{"formula": "orthorhombic CdCl2(001) slab", "sg": "Pnnm", "case": "thickness t = 9.7 Å", "xc": "HSE", "theoretical bandgap [eV]": 3.61, "measured": "bulk CdCl2 (R-3m): band gap 6.4 eV (single crystal, near-normal-incidence reflectance)"}
{"formula": "CoNiGeSi3", "case": "thin film exposing the (11-20) face, ~8 Å thick, outermost Co replaced by Ir", "xc": "r²SCAN", "theoretical bandgap [eV]": 0.00}
{"formula": "cubic Be4SeS3", "sg": "P-43m", "xc": "optB88-vdW", "enthalpy of mixing ΔH_mix from the F-43m end members BeSe and BeS [meV atom⁻¹]": 12.31}
{"formula": "Pd5CaSe", "sg": "P4/mmm", "case": "Al substituting for Ca, 1 in 4", "xc": "PET-OMat-S (machine-learned potential)", "substitution energy [eV]": -0.14}
{"formula": "trigonal MgYAg", "sg": "P31m", "case": "gallium incorporated on the silver sublattice (9-fold site), sublattice concentration 1/9", "xc": "PET-OMat-S (machine-learned potential)", "substitution energy [eV]": -0.71}
{"formula": "Co2FeAl", "sg": "Fm-3m", "case": "(110) surface, 4.0 Å film", "xc": "GGA-PBEsol", "surface energy σ [J/m^2]": 2.55}
{"formula": "3R-NbS2", "sg": "R3m", "case": "two-dimensional (2D) nanosheet, 5-layer stack", "xc": "r2SCAN+D3(BJ)", "⟨dNN⟩ [angstrom]": 2.472, "vertical height h between the lowest and highest atoms [angstrom]": 27.39, "mean interlayer d-spacing [angstrom]": 6.071}
{"formula": "orthorhombic Cd3ZnS4", "sg": "Pmm2", "xc": "DFT-LDA", "ΔHf [eV/atom]": -0.73}